Task: estimate the MACE-MPA-0 (machine-learned potential) result for hexagonal LaCeBr6 [P-6, No. 174] (-1.5% uniaxial deformation along [0001]).
Answer: atomic volume 32 Å³/atom

Task: estimate the PET-MAD-S 1.6 (machine-learned potential) result for NbW2Mo3 [C2/m].
Answer: atomic volume 16 Å³/atom

Task: estimate the PET-OMAD-S (machine-learned potential) result for trigonal YScGaN3 [P3m1, No. 156] (-1% (0001) biaxial strain).
Answer: atomic volume 11 Å³/atom

Q: What does PBEsol give for cubic MgGeFe4O8 [F-43m, No. 216] (treated as non-magnetic)?
A: The atomic volume is 10 Å³/atom.

Task: estimate the PET-MAD-S 1.6 (machine-learned potential) result for Sn4SSe2Te [Pmm2] (+2% biaxial strain in the (001) plane).
Answer: atomic volume 30 Å³/atom

Q: What does PBEsol+D3 give for Ga4SbN3 [P-43m]?
A: The atomic volume is 15 Å³/atom.

Q: What does PBEsol give for cubic barium zirconate [Pm-3m, No. 221] (-1% (111) biaxial strain)?
A: The atomic volume is 15 Å³/atom.
Experiment gives unstrained BaZrO3 (Pm-3m) a volume of 14.73 Å³/atom (diffraction).

Task: estimate the PBEsol result for Ti4NbN5 [R-3m] (+1.6% uniaxial strain along [0001]).
Answer: atomic volume 10 Å³/atom

Task: estimate the PBE result for trigonal CsLiSO [P3m1, No. 156].
Answer: atomic volume 26 Å³/atom

Task: estimate the PBEsol result for tetragonal ordered Nb0.4Ta0.6 [I4/mmm, No. 139].
Answer: atomic volume 18 Å³/atom

Q: What does PBE give for orthorhombic CsYCdSe3 [Cmcm, No. 63]?
A: The atomic volume is 33 Å³/atom.
Measurements on CsYCdSe3 (Cmcm) find a volume of 30.91 Å³/atom (153 K, diffraction).

Task: estimate the WC result for MgCdZn2S4 [P3m1].
Answer: atomic volume 22 Å³/atom

Task: estimate the LDA result for AlB2-type yttrium disilicide.
Answer: atomic volume 18 Å³/atom
As measured, it has a volume of 17.53 Å³/atom (diffraction).

Q: What does r2SCAN give for B2 RuAl [Pm-3m]?
A: The atomic volume is 13 Å³/atom.
Measurements on it find a volume of 13.39 Å³/atom (diffraction).

Task: estimate the SevenNet-l3i5 (machine-learned potential) result for beta-silicon carbide (at p = 4 GPa).
Answer: atomic volume 10 Å³/atom
As measured, SiC (F-43m) at ambient pressure has a volume of 10.35 Å³/atom (diffraction).

Task: estimate the LDA result for paraelectric lithium niobate [R-3c, No. 167].
Answer: atomic volume 10 Å³/atom
Experimentally, it has a volume of 10.29 Å³/atom (diffraction).

Q: What does PBE give for B2 CoFe [Pm-3m]?
A: The atomic volume is 12 Å³/atom.
In experiments on CoFe (Pm-3m), the volume is 11.66 Å³/atom (diffraction).

Q: What does PBEsol give for rhombohedral LiNb2AgO6 [R32, No. 155]?
A: The atomic volume is 11 Å³/atom.

Q: What does rVV10 give for trigonal GeSi3C3Sn [P3m1, No. 156]?
A: The atomic volume is 15 Å³/atom.

Q: What does PBE give for cubic CuAlCr4S8 [F-43m, No. 216] (-1% (111) biaxial strain)?
A: The atomic volume is 17 Å³/atom.

Task: estimate the PBE result for simple cubic antimony (at p = 2 GPa).
Answer: atomic volume 29 Å³/atom
Measurements on Sb (Pm-3m) at ambient pressure find a volume of 31.55 Å³/atom (diffraction).

Task: estimate the r2SCAN result for MgZnO2 [P3m1] (at 8 GPa).
Answer: atomic volume 11 Å³/atom

Q: What does vdW-DF-C09 give for tetragonal Ca2NbPbO6 [P4/mmm, No. 123]?
A: The atomic volume is 14 Å³/atom.

Q: What does PET-OMat-S (machine-learned potential) give for TaWN2 [P3m1] (-1% uniaxial strain along [0001])?
A: The atomic volume is 13 Å³/atom.